We ran DFT-HSE06 on BeZn₂SeTe₂ in P3m1, no. 156 and found that its theoretical direct band gap is 1.815 eV and its orientationally averaged effective hole mass (harmonic average) is 0.283 m0.

When the (100) surface plane of titanium silicide (TiSi) in Cmmm, no. 65 (12.6-Å-thick slab) is calculated with rVV10, the electron work function is 4.1 eV.

We ran MS-B86bl on the point defect V_Zn (q = 0) in intermetallic RuNi₆Zn in P4/mmm, no. 123 (relative to the pure elements, supercell of 32 atoms) (remark: doubtful: it includes the strain energy of another functional's geometry) and found that its energy of formation is 1.6 eV.

When an intermetallic V₂Pt(001) slab in Fmmm, no. 69 (5.9-Å-thick slab) is calculated with DFT (LDA), the electron work function is 5.1 eV.

We ran DFT (LDA) on intermetallic NiCu₄ in I4/mmm, no. 139 and found that its D(E) averaged from about 0.4 eV below to about 0.4 eV above EF is 0.626 states/eV per atom.

We ran DD-RSH-CAM on Ga₄PAsSb₂ in I4̄, no. 82 and found that its theoretical largest energy gap near the Fermi level is 1.259 eV and its theoretical E_gap (HOMO-LUMO) is 1.259 eV.

We ran DFT-r2SCAN on Ba substituting for La in LaTi2Rh2 in I4/mmm (1 in 5) and found that its substitutional energy is 1.3 eV.

When Lu substituting for Nb in Nb3Ir in Pm-3n (1 in 24) is calculated with DFT-HSE06, the D(E) averaged from about 0.4 eV below to about 0.4 eV above EF is 0.447 states/eV per atom.

When the (110) surface of Ba4Sr3Ca2 in C2/m (12.5 Å film) is calculated with DFT-r2SCAN, the electron work function is 2.5 eV.

When CaIn3 in P63/mmc is calculated with DFT-r2SCAN, the D(E) averaged from about 0.4 eV below to about 0.4 eV above EF is 0.477 states/eV per atom.

We ran DFT-PBEsol on the point defect Ge_V in α-V₂O₅ in Pmmn, no. 59 (1 out of 8) and found that its net magnetic moment of the simulation cell (spin only) is 1 Bohr magnetons and its maximum local spin moment is 0.628 Bohr magnetons.

We ran DFT-PBEsol on the (101̄0) surface plane of calcium scandium selenide (CaScSe₂) in R3̄m, no. 166 (5.7-Å-thick slab) and found that its electron work function is 3.4 eV.

When an intermetallic TaFe₄Al₃(110) slab in P4/mmm, no. 123 (4.1-Å-thick slab) is calculated with DFT-HSE06, the theoretical VBM–CBM gap is 0.0 eV.

We ran DFT-r2SCAN on the point defect Sb_Cd in AgCuCdSiS₄ in I4̄, no. 82 (1 out of 4) and found that its cell parameter a is 5.691 Å, its c lattice constant is 10.30 Å, its average of the 4 shortest interatomic distances from the doping site is 2.698 Å and its change in average atomic volume is 1.443 %.

We ran PET-OMat-S (machine-learned potential) on intermetallic Fe₄Pd₄Ni₅ in I4/m, no. 87 and found that its formation energy per atom is -0.1 eV/atom.

When intermetallic SrCu₂Sn in P6₃/mmc, no. 194 is calculated with PET-OMAD-S (machine-learned potential), the incompressibility is 49 GPa.

When the (100) surface of BaZrN2 in P4/nmm (4.1 Å film) is calculated with HSE12s, the theoretical VBM–CBM gap is 1.9 eV. In experiments on bulk BaZrN2 (P4/nmm), the band gap is 1.97 eV (polycrystal, optical absorption edge).

When barium platinum arsenide (BaPt₃As) in C2/c, no. 15 is calculated with DFT-PBEsol, the D(E) averaged from about 0.4 eV below to about 0.4 eV above EF is 0.452 states/eV per atom.

When the point defect Co_Te in InSiTe₃ in P3̄1m, no. 162 (1 out of 18) is calculated with r2SCAN+rVV10, the theoretical largest energy gap near the Fermi level is 0.213 eV and the theoretical E_gap (HOMO-LUMO) is 0.213 eV.

We ran BEEF-vdW on the point defect S_C in CaMo₂Ge₂C in P4/mmm, no. 123 (1 out of 4) and found that its D(E) averaged from about 0.4 eV below to about 0.4 eV above EF is 0.502 states/eV per atom.

When Au substituting for Ag in Ti3AgCu4 in Pmm2 (1 in 4) is calculated with DFT (LDA), the D(E) averaged from about 0.4 eV below to about 0.4 eV above EF is 0.838 states/eV per atom.

When the point defect P_O in rhombohedral perovskite LaGaO₃ (4.17% P-doped) is calculated with DFT (LDA), the theoretical largest energy gap near the Fermi level is 1.726 eV. When undoped LaGaO3 (Pnma) is measured, the band gap is 4.4 eV.

When Pd3Bi3Sb in R-3 is calculated with DFT-PBEsol, the cell parameter a is 8.205 Å and the c lattice constant is 16.78 Å.

When intermetallic MgPdAu₆ in Fmmm, no. 69 is calculated with DFT-r2SCAN (remark: doubtful: the k-mesh, or the interpolation on it, may be too coarse), the cell parameter a is 5.656 Å, the b-axis length is 5.662 Å, the c lattice constant is 17.05 Å and the average nearest-neighbor distance is 2.829 Å.

We ran DFT-PBEsol on the (001) surface of GeSi4 in I41/amd (20.5 Å film, hydrogen-capped) and found that its IP is 4.7 eV.

We ran DFT (LDA) on an intermetallic Mg₄Au₃Ga(110) slab in P4/mmm, no. 123 (11.6-Å-thick slab) and found that its D(E) averaged from about 0.2 eV below to about 0.2 eV above EF is 0.361 states/eV per atom.

We ran r2SCAN+D3(BJ) on the point defect In_Sb in Cu₃SbS₄ in Pmn2₁, no. 31 (1 out of 4) and found that its D(E) averaged from about 0.4 eV below to about 0.4 eV above EF is 0.358 states/eV per atom.

When cadmium mercury telluride (CdHg₅Te₆) in P31m, no. 157 is calculated with DFT-HSE06 (remark: doubtful: it includes the strain energy of another functional's geometry), the energy relative to the composition-weighted average of HgTe and CdTe in their P63mc forms is 3.028 meV/atom.

We ran r2SCAN+SOC on the point defect Si_Ge (site 1 of 2) in Ag₄HgGe₂S₇ in Cc, no. 9 (1 out of 4) and found that its substitutional energy is -1.0 eV.

We ran DFT-HSE06 on the point defect V_Ca (q = 0) in calcium palladium copper phosphide (Ca₂Pd₂Cu₄P₅) in I4/mmm, no. 139 (26-site supercell) and found that its D(E) averaged from about 0.4 eV below to about 0.4 eV above EF is 0.267 states/eV per atom.

When the (112̄0) surface plane of cadmium mercury zinc telluride (CdHgZn₃Te₅) in R3m, no. 160 (8.8-Å-thick slab) is calculated with HISS, the theoretical VBM–CBM gap is 2.4 eV.

When intermetallic Fe₃CoPd₂Ni₆ in Pm, no. 6 is calculated with DFT-PBEsol, the D(E) averaged from about 0.4 eV below to about 0.4 eV above EF is 0.821 states/eV per atom, the spin polarisation of the electronic states near the Fermi level is -56.63 % and the maximum local spin moment is 2.948 Bohr magnetons.